DFT results

Sb4O5Cl2 (P21/c, monoclinic) by r2SCAN meta-GGA → calculated largest gap near E_F 3.009 eV, calculated HOMO-LUMO gap 3.009 eV [measured: band gap 3.38 eV (monoclinic, powder, UV-vis diffuse reflectance)]
L12 Rh3Ti, yttrium at the rhodium position (Y_Rh), substitution level 1/24 by HSE06 hybrid DFT → substitution energy 1.18 eV
Si2GeO6 (C2, monoclinic) by r2SCAN meta-GGA → B_0 42 GPa
Mn2Si3Ge (Amm2, orthorhombic) by DFT-LDA → density of states within about 0.4 eV of the Fermi energy 0.420 states/eV per atom, spin polarisation in the vicinity of the Fermi level 47.51 %, maximum local spin moment 0.958 μB, magnetocrystalline anisotropy energy E_MCA (positive favors an easy axis) 0.010 meV atom⁻¹, magnetocrystalline anisotropy constant K (K > 0 for an easy axis) 0.137 MJ/m³, M_orb for the most magnetic atomic species -0.002 μB
VTe4, 2D slab by DFT-LDA → work function Φ 5.21 eV
WLiF6 (Fm-3m, cubic) by r2SCAN meta-GGA → a-axis length 7.784 angstrom
Cr (Im-3m), Sb substituting for Cr, 1 in 32 by HSE06 hybrid DFT → density of states within about 0.4 eV of the Fermi energy 0.395 states/eV per atom
Sr2PtH4 (I4/mmm), Ag substituting for Pt, 1 in 5 by HSE06 hybrid DFT (remark: doubtful: it includes the strain energy of another functional's geometry) → substitution energy 1.89 eV
AlTi2HfN (Cmcm, orthorhombic), (110) face, t_film = 8.9 Å by DFT (PBEsol) → density of states within about 0.2 eV of the Fermi energy 0.942 states/eV per atom
Ru2La2GeSi (P4mm, tetragonal), lead at the silicon position (Pb_Si), substitution level 1/4 by HSE06 hybrid DFT → density of states within about 0.4 eV of the Fermi energy 0.573 states/eV per atom
NbZr2CN2 (I4/mmm, tetragonal), neutral zirconium vacancy defect (Vac_Zr), pure-element reservoirs, 30-atom supercell by r2SCAN meta-GGA → ΔE_f 3.26 eV
Ni5GeSi (P4/mmm, tetragonal) by r2SCAN meta-GGA → a-axis length 3.620 angstrom, c-axis length 6.130 angstrom
La4Ca3, (101)-oriented film, ~11 Å thick ({771} of the parent cubic lattice), outermost Ca replaced by Ba by r2SCAN meta-GGA → calculated bandgap 0.00 eV
Pd4Sr2PSb3 (P-4m2, tetragonal), tellurium at the phosphorus position (Te_P), substitution level 1/4 by PET-OMat-S (machine-learned potential) → substitution energy -0.28 eV
VAu (P21/m) by HSE06 hybrid DFT (remark: doubtful: it includes the strain energy of another functional's geometry) → enthalpy of formation 0.01 eV/atom
AlAuNiHf (P-3m1, trigonal) by MACE-MPA-0 (machine-learned potential) → isotropic shear modulus μ (Hill approximation) 62.54 GPa, Young's modulus (Voigt–Reuss–Hill average) 165.5 GPa, elastic tensor component C11 248.7 GPa, elastic tensor component C12 122.8 GPa, elastic tensor component C13 109.7 GPa, elastic tensor component C33 226.1 GPa
LaNiSnSi (Cmcm) by MACE-MPA-0 (machine-learned potential) → B_0 80 GPa
Ni5Rh2Co4 (P1, triclinic) by DFT (PBEsol) → magnetic moment 1.05 μB/atom
Hf2RuZn (P4/mmm), (110) surface, 9.1 Å film by r2SCAN meta-GGA → work function Φ 4.27 eV
CsRbBi2S4 (C2), (100) surface, 11.8 Å film by mBEEF → VBM depth below vacuum 5.28 eV
Cu2TeSe3 (Cc, monoclinic), (010) face, t_film = 11.4 Å by r2SCAN meta-GGA → surface energy γ 0.20 J/m2
MgV4O10 (P-1) by DFT (PBEsol) → density of states within about 0.4 eV of the Fermi energy 0.284 states/eV per atom, spin polarisation in the vicinity of the Fermi level 74.29 %, maximum local spin moment 0.688 μB
CuPtW (P4/nmm, tetragonal), (100) face, t_film = 6.9 Å by vdW-DF → density of states within about 0.2 eV of the Fermi energy 0.647 states/eV per atom
YS2 (C2/m), (010) surface, 8.5 Å film by PET-OMat-S (machine-learned potential) → surface energy γ 0.65 J/m2
SnCr3 (Pm-3n, cubic) by HISS → density of states within about 0.4 eV of the Fermi energy 0.594 states/eV per atom
ReCsF6 (R-3, rhombohedral), (11-20) face, t_film = 8.0 Å by r2SCAN meta-GGA → VBM depth below vacuum 6.09 eV
Ba4AsSe2 (Cmcm, orthorhombic) by MACE-MPA-0 (machine-learned potential) → softest optical mode frequency at q = 0 (negative if unstable) -31.16 cm^-1
Hf3S4Te2 (C2/m, monoclinic) by r2SCAN+D3(BJ) → mean interlayer distance 6.580 angstrom
ScYRb2S4 (P-3m1, trigonal) by r2SCAN meta-GGA → enthalpy of formation -2.10 eV/atom
Fe2NbSr3O9 (P-3m1, trigonal), neutral iron vacancy defect (Vac_Fe), 45 atoms per supercell by DFT (PBEsol) → density of states within about 0.4 eV of the Fermi energy 0.200 states/eV per atom, spin polarisation in the vicinity of the Fermi level -34.60 %, net spin magnetisation per cell 15.05 μB, maximum local spin moment 2.900 μB
Pd3Ag13 (Amm2), Au substituting for Ag (site 4 of 7), 1 in 26 by r2SCAN+SOC (remark: doubtful: it includes the strain energy of another functional's geometry) → substitution energy -0.20 eV
Hg5Cd3Te8 (Cm, monoclinic), phosphorus at the tellurium position (P_Te) (site 6 of 8), substitution level 1/16 by HSE06 hybrid DFT (remark: doubtful: a missing or small moment may come from starting with too little spin, or none) → substitution energy 1.59 eV